Ba9Nb2(N3)N9 (P-1): theory against experiment

Volume. Measurements give 20.46 Å³/atom (diffraction). Calculations give 21.04 Å³/atom with r²SCAN.